Calculated properties

With PBEsol, we obtain for Ta (space group Im-3m) (+1.5% biaxial (001) strain at constant perpendicular cell length) a D(E) averaged from about 0.2 eV below to about 0.2 eV above EF of 1.351 states/eV per atom, an avg. Fermi velocity vF of 5.896 10⁵ m/s, a direction-averaged Drude plasma frequency of 8.782 eV, an in-plane Drude plasma frequency of 8.726 eV, a c-axis Drude plasma frequency of 8.893 eV and an orientation-averaged ρλ product of 4.268 10⁻¹⁶ Ω m². Experiment gives unstrained Ta (Im-3m) a plasma energy of 7.2 eV (295 K, Drude fit) and a plasma energy of 6.2 eV.
With PBEsol+SOC, we obtain for TiAl3-type TaGa₃ a D(E) averaged from about 0.2 eV below to about 0.2 eV above EF of 0.188 states/eV per atom and an avg. Fermi velocity vF of 3.474 10⁵ m/s.
Calculations on ε-ZrH₂ (space group I4/mmm) with r2SCAN yield a D(E) averaged from about 0.2 eV below to about 0.2 eV above EF of 0.197 states/eV per atom, an avg. Fermi velocity vF of 4.562 10⁵ m/s, a direction-averaged Drude plasma frequency of 3.709 eV, an in-plane Drude plasma frequency of 3.680 eV, a c-axis Drude plasma frequency of 3.767 eV and an orientation-averaged ρλ product of 19.89 10⁻¹⁶ Ω m².
Calculations on TaNbMo2 (space group Fm-3m) (on the lattice of TaWMo2) with PBE+SOC yield a D(E) averaged from about 0.2 eV below to about 0.2 eV above EF of 0.568 states/eV per atom and an avg. Fermi velocity vF of 8.182 10⁵ m/s.
With PBEsol, we obtain for TiWMoNi (space group F-43m) a D(E) averaged from about 0.2 eV below to about 0.2 eV above EF of 1.249 states/eV per atom, an avg. Fermi velocity vF of 2.647 10⁵ m/s, a VRH shear modulus G of 75.70 GPa, a polycrystalline Young's modulus (Hill) of 204.8 GPa, a C11 of 299.0 GPa and a C12 of 198.8 GPa.
With r2SCAN, we obtain for CsCl-type YAu a D(E) averaged from about 0.2 eV below to about 0.2 eV above EF of 0.524 states/eV per atom, an avg. Fermi velocity vF of 6.873 10⁵ m/s, a direction-averaged Drude plasma frequency of 5.540 eV and an orientation-averaged ρλ product of 12.20 10⁻¹⁶ Ω m².
Calculations on TiP-type ZrAs (at 16 gigapascals) with vdW-DF-cx yield a D(E) averaged from about 0.2 eV below to about 0.2 eV above EF of 0.270 states/eV per atom.
With PBE, we obtain for NbC (space group Cmcm) a D(E) averaged from about 0.2 eV below to about 0.2 eV above EF of 0.363 states/eV per atom and an avg. Fermi velocity vF of 5.527 10⁵ m/s.
With AM05, we obtain for cubic ReO₃ (-3% biaxial (111) strain at constant perpendicular cell length) (remark: doubtful) a D(E) averaged from about 0.2 eV below to about 0.2 eV above EF of 0.197 states/eV per atom.
With r2SCAN, we obtain for ZrTaC₂ (space group P4/mmm) a D(E) averaged from about 0.2 eV below to about 0.2 eV above EF of 0.268 states/eV per atom, an avg. Fermi velocity vF of 7.953 10⁵ m/s, a VRH shear modulus G of 211.0 GPa, a polycrystalline Young's modulus (Hill) of 506.9 GPa, a C11 of 542.9 GPa and a C12 of 175.1 GPa.
Calculations on TiIrAl₂ (space group I-4m2) with r2SCAN yield a D(E) averaged from about 0.2 eV below to about 0.2 eV above EF of 0.421 states/eV per atom, an avg. Fermi velocity vF of 4.789 10⁵ m/s, a direction-averaged Drude plasma frequency of 4.441 eV, an in-plane Drude plasma frequency of 3.252 eV, a c-axis Drude plasma frequency of 6.166 eV and an orientation-averaged ρλ product of 13.39 10⁻¹⁶ Ω m².
With optB88-vdW, we obtain for NbRh (space group P4/mmm) a D(E) averaged from about 0.2 eV below to about 0.2 eV above EF of 0.849 states/eV per atom, an avg. Fermi velocity vF of 5.990 10⁵ m/s, a direction-averaged Drude plasma frequency of 7.498 eV, an in-plane Drude plasma frequency of 7.457 eV, a c-axis Drude plasma frequency of 7.580 eV and an orientation-averaged ρλ product of 5.771 10⁻¹⁶ Ω m².
Calculations on BaPb2As2 (space group P-3m1) (on the lattice of BaCd2As2) with PBEsol yield a D(E) averaged from about 0.2 eV below to about 0.2 eV above EF of 0.241 states/eV per atom.
With PBEsol, we obtain for Pt2Al3 (space group P-3m1) a D(E) averaged from about 0.2 eV below to about 0.2 eV above EF of 0.178 states/eV per atom, a direction-averaged Drude plasma frequency of 5.434 eV, an in-plane Drude plasma frequency of 5.926 eV, a c-axis Drude plasma frequency of 4.284 eV, an orientation-averaged ρλ product of 17.10 10⁻¹⁶ Ω m² and a product of resistivity and electron mean free path in the ab plane of 14.37 10⁻¹⁶ Ω m².
With r2SCAN, we obtain for rock salt ZrC (space group Fm-3m) (at 1.5 gigapascals) a D(E) averaged from about 0.2 eV below to about 0.2 eV above EF of 0.133 states/eV per atom.
With PBEsol, we obtain for TiWRuC (space group P-6m2) (on the lattice of TiWAlC) a D(E) averaged from about 0.2 eV below to about 0.2 eV above EF of 0.568 states/eV per atom.